First-principles data

We ran r2SCAN+rVV10 on monoclinic HgB2O3F2 (space group Cm, No. 8) and found that its volume is 10.2 Å³ per atom.

We ran r2SCAN+U on tetragonal YUO4 (space group I41/amd, No. 141) and found that its volume is 12.7 Å³ per atom.

We ran r2SCAN+U on monoclinic RbFeSiO4 (space group Cm, No. 8) and found that its net moment is 0.00 μB per atom.

We ran r2SCAN on trigonal KCu3O2 (space group P-3m1, No. 164) and found that its net moment is 0.00 μB per atom.

When orthorhombic AgAsSe (space group Pnma, No. 62) is calculated with r2SCAN+rVV10, the net moment is 0.00 μB per atom.

When triclinic LiCa3TaN4 (space group P-1, No. 2) is calculated with PBE, the energy of formation is -1.07 eV per atom.

We ran HSE06 on triclinic TiNb2Br6 (space group P1, No. 1) and found that its calculated band gap is 1.31 eV.

We ran r2SCAN on orthorhombic SrCaPt (space group Pnma, No. 62) and found that its Bader charge of Pt is -2.47 e.

When tetragonal lithium borofluoride (space group I41/a, No. 88) is calculated with DD-r2SCANH, the excess of the least direct gap over the band gap by DD-r2SCANH is 0.26 eV.

When monoclinic LiCuO2 (space group C2/m, No. 12) is calculated with HSEsol, the calculated band gap is 2.39 eV.

When orthorhombic Ba2La2Cu2ZnSiO10 (space group Fmm2, No. 42) is calculated with HSE06, the calculated band gap is 2.89 eV.

When monoclinic Hf2TiO6 (space group P21/c, No. 14) is calculated with HSE06, the calculated least direct gap is 4.98 eV, the calculated band gap with spin-orbit coupling is 4.93 eV and the energy above competing phases is 25 meV/atom.

When orthorhombic CsCuSe (space group Cmce, No. 64) is calculated with HSE06, the calculated band gap is 1.76 eV.

When Ta4ReNi4Os (space group P4mm) is calculated with PBE, the density is 15.32 g/cm³, the energy above competing phases is 10 meV/atom, the cohesive energy is 7.13 eV/atom and the states at Fermi level is 0.46 per eV per atom.

When rhombohedral CeFe3Rh12 (space group R-3m, No. 166) is calculated with r2SCAN, the calculated band gap is 0.00 eV.

We ran spin-polarised G0W0@r2SCAN (with PBEsol+U's spin-orbit coupling added) on Na2NiFeO4 (space group P-1) (start: r²SCAN) and found that its band gap by G0W0 from r2SCAN with spin-orbit coupling is 1.04 eV, its splitting of the conduction edge between the spins by G0W0 from r2SCAN with spin-orbit coupling is 0.00 eV and its margin from the conduction edge up to the lowest empty d level by G0W0 from r2SCAN with spin-orbit coupling is 0.00 eV.

We ran PBE+U on NiFeO(PO4) (space group C2/c) and found that its volume is 11.3 Å³ per atom. In experiments on NiFeO(PO4) (Pnma), the volume is 10.75 Å³/atom (diffraction).

When VFeCo2As2 (space group Pmn21) is calculated with r2SCAN, the energy of formation is -0.23 eV per atom.

When orthorhombic Pd2Tl (space group Pnma, No. 62) is calculated with r2SCAN, the volume is 17.4 Å³ per atom.

When Rb2NaScAs2O6 (space group P-3m1) is calculated with HSE06, the calculated least direct gap is 4.68 eV.

We ran r2SCAN on hexagonal Hf2Co9Si8 (space group P6/mmm, No. 191) (remark: the magnetic order is undecided) and found that its net moment is 0.03 μB per atom.

When cubic Cs2RbLaF6 (space group Fm-3m, No. 225) is calculated with PBE, the density is 3.90 g/cm³, the energy above competing phases is 22 meV/atom and the cohesive energy is 4.60 eV/atom.

When trigonal V2OBr2 (space group P-3m1, No. 164) is calculated with r2SCAN+rVV10, the volume is 17.6 Å³ per atom.

When trigonal Cr2CCl2 (space group P-3m1, No. 164) is calculated with r2SCAN, the net moment is 0.00 μB per atom.